CrAlO4F (space group No. 85) by r2SCAN+rVV10 => ΔE_f -2.5 eV/atom
Co2Ti3V(PO4)6 (space group R3) by r2SCAN+U (remark: the magnetic order is undecided) => largest atomic magnetic moment 2.68 μ_B, saturation magnetic polarisation J_s 0.08 T, energy of the lowest non-ferromagnetic order relative to the ferromagnetic state 0.0 meV per magnetic atom
AlGeSe (space group R-3m) by r2SCAN+rVV10 => volume per atom 24 Å³/atom
FeYSiO5 (space group No. 15) by DFT-r2SCAN => density ρ 4.66 g/cc, formation energy with respect to competing phases 43 meV/atom, atomisation energy per atom 6.35 eV/atom
V2BaSb2 (space group No. 2) by DFT-r2SCAN (remark: the magnetic order is undecided) => largest atomic magnetic moment 1.87 μ_B, saturation magnetic polarisation J_s 0.00 T, modulus of the electron spin polarization P(E_F) 0.00 %
Fe4HfSi2 (space group No. 58) by DFT-r2SCAN => spin-spiral energy gain over the lowest collinear state 0.0 meV per magnetic atom, spin-spiral rotation angle per unit length 0 ° per nm, angular deviation δθ from collinearity for the nearest twisted spin pair in the magnetic spiral 0.00 degrees
Au5AgSe3 (space group No. 164) by r2SCAN+rVV10 => theoretical energy band gap 0.9 eV
TcBO4 (space group I41/amd) by DFT-HSE06 => theoretical min. direct gap 1.35 eV
Sc2BiF3 (space group No. 99) by PET-MAD, harmonic, on a structure that the potential relaxed and DFT didn't => lowest Γ-point optical phonon frequency from a machine-learned potential (negative if imaginary) 36 1/cm, maximum phonon frequency at Γ from a machine-learned interatomic potential (no NAC) 603 1/cm, lowest phonon frequency at cell-doubling wavevectors from a machine-learning potential (negative if imaginary) 18 1/cm, frequency of the most unstable phonon mode with a machine-learned interatomic potential (negative, or 0 if all modes are stable) 0 1/cm, highest phonon wavenumber calculated with a machine-learning force field 626 1/cm, average vibrational frequency calculated with a machine-learned force field 220 1/cm
SrZrO3 (strontium zirconate) (space group No. 14) by DD-r2SCANH with spin-orbit coupling => bandgap difference (lowest direct − fundamental, DD-r2SCANH) 0.14 eV
β-GaS (space group P63/mmc), no spin by r2SCAN+rVV10 => volume per atom 22 Å³/atom [measured: GaS (P63/mmc): volume = 21.57 Å³/atom (diffraction)]
Be2B2O5 (space group C2) by DFT-r2SCAN => density ρ 3.22 g/cc, formation energy with respect to competing phases 112 meV/atom, atomisation energy per atom 6.41 eV/atom
VSr5Sb4 (space group No. 146) by DFT-r2SCAN => density ρ 4.84 g/cc, formation energy with respect to competing phases 47 meV/atom, atomisation energy per atom 3.46 eV/atom
AlPdMn (space group No. 123) by DFT-r2SCAN => density ρ 7.14 g/cc, formation energy with respect to competing phases 70 meV/atom, atomisation energy per atom 4.19 eV/atom, total DOS at the Fermi energy 0.33 per eV per atom
CoMn4Ge (space group No. 131) by DFT-r2SCAN => bulk elastic modulus 101 GPa
TaFeAcSrO6 (space group No. 2) by r2SCAN+U => density ρ 8.07 g/cc